Computed values

At the PET-OMat-S (machine-learned potential) level, the Pt-Pd-In compound PtPdIn [No. 12] shows an energy of formation of -0.47 eV per atom. According to PBEsol, Sn₄SbAs₂ [No. 121] has an energy of formation of 0.01 eV per atom. At the r2SCAN+rVV10 level, Sb16Te5Se [P2/m] shows an energy of formation of -0.06 eV per atom. According to vdW-DF-C09, Ba4Y4SbAs3 [Amm2] (remark: doubtful: it includes the strain energy of another functional's geometry) has an energy of formation of -1.00 eV per atom. At the AM05 level, Ba₂IrZnN (barium iridium zinc nitride) [No. 123] (remark: doubtful: it includes the strain energy of another functional's geometry) shows an energy of formation of -0.35 eV per atom. At the PBEsol level, TiIr8 [I4/mmm] shows an energy of formation of -0.27 eV per atom. According to BEEF-vdW, the Ti-Nb compound Ti₇Nb₃ [No. 12] (remark: doubtful: it includes the strain energy of another functional's geometry) has an energy of formation of 0.07 eV per atom. At the PBEsol level, the Hf-Zr-Ti-Ni compound HfZrTiNi [No. 139] shows an energy of formation of -0.20 eV per atom. According to LDA, Al₂PbBr₆ (aluminum lead bromide) [No. 146] (remark: doubtful: it includes the strain energy of another functional's geometry) has an energy of formation of -1.17 eV per atom. At the r²SCAN level, W₂Mo₂RuRhCo₁₀ [No. 44] (remark: doubtful: it includes the strain energy of another functional's geometry) shows an energy of formation of 0.07 eV per atom. At the PBEsol level, the Yb-Hg compound YbHg₂ [No. 191] shows an energy of formation of -0.53 eV per atom. At the r²SCAN level, zinc tungstate [No. 14] shows an energy of formation of -2.03 eV per atom. In the lab, ZnWO4 (P2/c) shows a formation enthalpy of -1231 kJ/mol (298 K, Kubaschewski's thermochemical tables). At the PBEsol level, ScBi3S6 [R-3] shows an energy of formation of -0.75 eV per atom. According to r²SCAN, PtSe (platinum selenide) [No. 84] has an energy of formation of -0.38 eV per atom. According to HSE06, WRu3 [I4/mmm] (remark: doubtful: it includes the strain energy of another functional's geometry) has an energy of formation of 0.01 eV per atom. According to vdW-DF2, PbCdSnTe3 [Imm2] (remark: doubtful: it includes the strain energy of another functional's geometry) has an energy of formation of -0.27 eV per atom. According to r2SCAN+SOC, Ca2Sc2Sb2P [I4/mmm] (remark: doubtful: it includes the strain energy of another functional's geometry) has an energy of formation of -1.23 eV per atom. At the PBEsol+D3 level, Cd₂GeAs₄ [No. 62] (remark: doubtful: it includes the strain energy of another functional's geometry) shows an energy of formation of -0.04 eV per atom. According to OFR2, TiVC (titanium vanadium carbide) [No. 160] (remark: doubtful: it includes the strain energy of another functional's geometry) has an energy of formation of -0.61 eV per atom. According to PBEsol, RbK₂TeH [No. 123] has an energy of formation of -0.69 eV per atom. At the optB88-vdW level, Ta2Ti3WRu6 [Immm] (remark: doubtful: it includes the strain energy of another functional's geometry) shows an energy of formation of -0.47 eV per atom. At the HSE06 level, β′-molybdenum trioxide (remark: doubtful) shows an energy of formation of -1.88 eV per atom. Experimentally, MoO3 (orthorhombic MoO3 type, Pnma) has a formation enthalpy of -180.3 kcal/mol (298 K). At the PBEsol level, In₂CdGeSe₄ [No. 121] shows an energy of formation of -0.33 eV per atom. At the r²SCAN level, Rb₂K₂OBr₂ [No. 139] shows an energy of formation of -1.70 eV per atom. According to r²SCAN, SrV₄O₁₀ (strontium vanadium oxide) [No. 2] has an energy of formation of -2.76 eV per atom. According to r²SCAN, MgHf4InN2 [P-6m2] has an energy of formation of -1.04 eV per atom. According to PBEsol, the Mn-Rh-Ga compound MnRh₃Ga₂ [No. 164] has an energy of formation of -0.59 eV per atom. According to SevenNet-0 (machine-learned potential), Sc₂Pd₉Te (scandium palladium telluride) [No. 123] has an energy of formation of -0.67 eV per atom. According to WC, LaCuNiGe₂ (lanthanum copper nickel germanide) [No. 119] (remark: doubtful: it includes the strain energy of another functional's geometry) has an energy of formation of -0.62 eV per atom. According to PET-MAD-S 1.6 (machine-learned potential), AgCd₂GaTe₄ (silver cadmium gallium telluride) [No. 6] has an energy of formation of -0.41 eV per atom. According to mBEEF, the Ca-Pt-In compound CaPt₂In [No. 194] (remark: doubtful: it includes the strain energy of another functional's geometry) has an energy of formation of -0.76 eV per atom. At the LDA level, NaCu3ZrTeSeS2 [Cm] shows an energy of formation of -0.74 eV per atom.